Simulation summary

With r2SCAN+D3(BJ)-ATM, we obtain for Ga₂SeSTe (Cc) (remark: doubtful: it includes the strain energy of another functional's geometry) an energy of mixing from Ga2Se2Te and Ga2S2Te in the I41md structure of 0.468 meV/atom.

Calculations on LuCoZn (Imma) with PET-OMat-S (machine-learned potential) yield a lowest optical phonon at the zone centre (negative if imaginary) of 42.18 cm⁻¹.

With PET-OMat-S (machine-learned potential), we obtain for alpha-SnS (Pnma) a lowest optical phonon at the zone centre (negative if imaginary) of 29.68 cm⁻¹, a mean lattice thermal conductivity at 300 K of 1.691 W/(m K) and a mean lattice thermal conductivity at 300 K with a single isotope of each element of 1.717 W/(m K). When it is measured, the thermal conductivity is 1.23 W/(m K) (polycrystal, 295 K, less the electrons' part, laser flash).

With PET-OMat-S (machine-learned potential), we obtain for Ti₂Pt₂InSb (I-42d) a lowest optical phonon at the zone centre (negative if imaginary) of 76.83 cm⁻¹, a mean lattice thermal conductivity at 300 K of 12.02 W/(m K), a lattice thermal conductivity across the c axis at 300 K of 12.56 W/(m K), a lattice thermal conductivity along the c axis at 300 K of 10.95 W/(m K) and a mean lattice thermal conductivity at 300 K with a single isotope of each element of 12.17 W/(m K).

Calculations on Hg₂Zn₃S₄Se (R3m) with r2SCAN+D4 yield an energy of formation of -0.66 eV/atom.

With HSE06, we obtain for SrPd₂As₂ (I4/mmm) (on the lattice of SrCo2As2) (remark: doubtful: it relaxed to a cell whose proportions differ from the given one's by over 8%) a lowest optical phonon at the zone centre (negative if imaginary) of 95.09 cm⁻¹.

Calculations on Mg2Cd2Hg2Te3S3 (C2) with r²SCAN yield an energy of formation of -0.73 eV/atom.

With PBEsol, we obtain for Ti4InO2S (P-6m2) a volume of 13.0 Å³/atom.

With r2SCAN+SOC, we obtain for HfVGe2 (Imm2) a density of states within about 0.2 eV of the Fermi level of 0.772 states/eV per atom and a mean Fermi velocity of 2.336 10⁵ m/s.

Calculations on LiHg₂AlSe₄ (I-4) with LC-ωPBE+SOC yield a computed smallest direct gap of 6.143 eV.

Calculations on TiTaCu (P4/nmm) with r2SCAN+SOC yield a volume of 15.5 Å³/atom.

With PBEsol, we obtain for TlAlPAs (R3m) (on the lattice of InAlPAs) a lowest optical phonon at the zone centre (negative if imaginary) of 29.12 cm⁻¹.